First-principles data

compound & space group & functional & result & lab value \\
\hline
trigonal Bi1 Si1 Te3 & P$\bar{3}$1m, trigonal & DFT-r2SCAN & directionally averaged high-frequency permittivity 13.20; mean static relative permittivity ε$_s$ 25.8; mean polar optical phonon energy 15 meV; average phonon energy 17 meV & - \\
Cu2SiSeS2 & Imm2 & DFT-r2SCAN & directionally averaged high-frequency permittivity 8.69 & - \\
skutterudite IrP3 & Im-3 & DFT-r2SCAN & directionally averaged high-frequency permittivity 12.78 & - \\
CaMgSnF6 & P312 & DFT-r2SCAN & directionally averaged high-frequency permittivity 2.49 & - \\
InGa3As4 & P-43m & r²SCAN+rVV10 and r²SCAN & directionally averaged high-frequency permittivity 12.05 & - \\
tetragonal Cu2 Ga1 In1 S4 & I$\bar{4}$2m, tetragonal & DFT-r2SCAN & directionally averaged high-frequency permittivity 7.91 & - \\
monoclinic Hf3 O8 Sn1 & P2, monoclinic & DFT-r2SCAN & directionally averaged high-frequency permittivity 4.30; mean static relative permittivity ε$_s$ 17.9; mean polar optical phonon energy 77 meV; average phonon energy 45 meV & Hf3 O8 Sn1 (alloy, Pbcn): static permittivity 13 (dielectric measurement) \\
ZrGeTe4 & Cmc21 & r²SCAN+rVV10 and r²SCAN & directionally averaged high-frequency permittivity 13.50 & - \\